DFT results

We ran DFT (LDA) on GaAlP2 [Pmc21] and found that its min. optical phonon freq. at Γ (imag. as negative) is 74.08 cm⁻¹.
We ran MACE-MPA-0 (machine-learned potential) on lanthanum trihydride [#225] and found that its min. optical phonon freq. at Γ (imag. as negative) is 386.4 cm⁻¹.
When IrCuAl₂ [#123] (under biaxial strain of -2% in the (100) plane) is calculated with DFT-PBE, the min. optical phonon freq. at Γ (imag. as negative) is 118.5 cm⁻¹.
We ran DFT (LDA) on α-aluminum hydride (under biaxial strain of -1.6% in the (0001) plane) and found that its min. optical phonon freq. at Γ (imag. as negative) is 270.8 cm⁻¹.
We ran DFT-PBE on SiTi [#225] (under biaxial strain of -0.5% in the (001) plane) and found that its min. optical phonon freq. at Γ (imag. as negative) is 391.4 cm⁻¹.
We ran DFT (LDA) on rubidium antimonide [#225] (2 GPa) and found that its min. optical phonon freq. at Γ (imag. as negative) is 61.79 cm⁻¹.
When GeSi₃ [#160] ((0001) plane strained biaxially by +3%, remaining dimensions unchanged) is calculated with DFT-PBE, the min. optical phonon freq. at Γ (imag. as negative) is 97.07 cm⁻¹.
When Ga6AsN5 [P31m] is calculated with SevenNet-0 (machine-learned potential), the min. optical phonon freq. at Γ (imag. as negative) is 94.29 cm⁻¹.
We ran rev-vdW-DF2 on zirconium silicon telluride [#129] and found that its min. optical phonon freq. at Γ (imag. as negative) is 75.57 cm⁻¹.
We ran DFT-PBE on ScAl₃N₄ [#221] (4 GPa) and found that its min. optical phonon freq. at Γ (imag. as negative) is 255.0 cm⁻¹, its mean electronic dielectric constant ε∞ is 6.552, its long-wavelength refractive index n∞ averaged over polarisation directions is 2.560 and its birefringence (ne − no) is 0.000.
We ran DFT (LDA) on MgZnF₄ [#65] and found that its min. optical phonon freq. at Γ (imag. as negative) is -53.84 cm⁻¹.
We ran MACE-MPA-0 (machine-learned potential) on HfWTiO₆ [#44] and found that its min. optical phonon freq. at Γ (imag. as negative) is -65.66 cm⁻¹.
We ran rVV10 on GaAlB₂As₄ [#25] and found that its min. optical phonon freq. at Γ (imag. as negative) is -157.2 cm⁻¹.
We ran vdW-DF2 on 3R-MoSSe [R3m] (+2% uniaxial strain along [11-20]) and found that its min. optical phonon freq. at Γ (imag. as negative) is 173.3 cm⁻¹.
When 4H-SiC [P63mc] (+0.5% biaxial strain in the (0001) plane) is calculated with DFT-PBEsol, the min. optical phonon freq. at Γ (imag. as negative) is 188.7 cm⁻¹ and the mean electronic dielectric constant ε∞ is 7.230. In experiments on unstrained SiC (4H, P63mc), the electronic permittivity is 6.78 (along c).
We ran DFT (r2SCAN) on cubic perovskite cesium cadmium fluoride ((001) plane strained biaxially by +2%, remaining dimensions unchanged) and found that its min. optical phonon freq. at Γ (imag. as negative) is 75.54 cm⁻¹.
When Ga₄TeSe₃ [#156] (uniaxial [0001] strain of +0.5%) is calculated with SevenNet-0+D3(BJ) (machine-learned potential), the min. optical phonon freq. at Γ (imag. as negative) is 17.70 cm⁻¹.
We ran SevenNet-l3i5 (machine-learned potential) on Ge₃Sn [#164] ((0001) plane strained biaxially by +1.6%, remaining dimensions unchanged) and found that its min. optical phonon freq. at Γ (imag. as negative) is 34.88 cm⁻¹.
We ran PBE+D3(BJ) on 3R-MoSe2 [R3m] (+2% biaxial strain in the (0001) plane) and found that its min. optical phonon freq. at Γ (imag. as negative) is 166.0 cm⁻¹, its mean electronic dielectric constant ε∞ is 15.16 and its long-wavelength refractive index n∞ averaged over polarisation directions is 3.894. In the lab, unstrained MoSe2 (2H, P63/mmc) shows an electronic permittivity of 17.1 (in the basal plane, infrared reflectivity) and a refractive index of 4.83 (at 750 nm, Kramers-Kronig reflectivity).
When cobalt chloride [#164] is calculated with rVV10, the min. optical phonon freq. at Γ (imag. as negative) is 154.5 cm⁻¹.
We ran DFT (LDA) on germanium monoxide [#129] and found that its min. optical phonon freq. at Γ (imag. as negative) is 130.7 cm⁻¹.
When NiAs-type manganese antimonide is calculated with DFT-PBEsol, the min. optical phonon freq. at Γ (imag. as negative) is 125.0 cm⁻¹.
We ran DFT (LDA) on LaAg2 [P6/mmm] and found that its min. optical phonon freq. at Γ (imag. as negative) is 76.20 cm⁻¹.
We ran PET-MAD-S 1.6+D3(BJ) (machine-learned potential) on monoclinic InSe [C2/m] and found that its min. optical phonon freq. at Γ (imag. as negative) is 57.17 cm⁻¹.
When GeSi₂N₄ [#160] is calculated with DFT-PBEsol, the min. optical phonon freq. at Γ (imag. as negative) is 217.2 cm⁻¹, the mean electronic dielectric constant ε∞ is 5.755, the long-wavelength refractive index n∞ averaged over polarisation directions is 2.399 and the birefringence (ne − no) is 0.035.
We ran DFT-PBE on InTe [Fm-3m] (+0.5% biaxial strain in the (001) plane) and found that its min. optical phonon freq. at Γ (imag. as negative) is 71.52 cm⁻¹.
When rutile germanium dioxide [#136] (7.5 GPa) is calculated with DFT-PBEsol, the min. optical phonon freq. at Γ (imag. as negative) is 137.4 cm⁻¹, the mean electronic dielectric constant ε∞ is 4.255 and the long-wavelength refractive index n∞ averaged over polarisation directions is 2.063. Experimentally, GeO2 (P42/mnm) at ambient pressure has an electronic permittivity of 4.4 (along c). Experimentally, GeO2 (tetragonal, rutile, P42/mnm) at ambient pressure has a refractive index of 2.05.
When InBPSb [#160] (6 GPa) is calculated with MACE-MPA-0 (machine-learned potential), the min. optical phonon freq. at Γ (imag. as negative) is 61.32 cm⁻¹.
When TlInP₂ [#160] (under biaxial strain of -1% in the (11-20) plane) is calculated with MACE-MPA-0+D3(BJ) (machine-learned potential), the min. optical phonon freq. at Γ (imag. as negative) is 39.06 cm⁻¹.
We ran DFT-PBEsol on Cd2SSe [P3m1] and found that its min. optical phonon freq. at Γ (imag. as negative) is 36.59 cm⁻¹.
We ran DFT-PBEsol on nickel monosilicide [#59] (under biaxial strain of -2.4% in the (100) plane) and found that its min. optical phonon freq. at Γ (imag. as negative) is 191.3 cm⁻¹.
When HT-lithium cobalt oxide (uniaxial [0001] strain of +1.5%) is calculated with DFT-PBEsol, the min. optical phonon freq. at Γ (imag. as negative) is 232.7 cm⁻¹.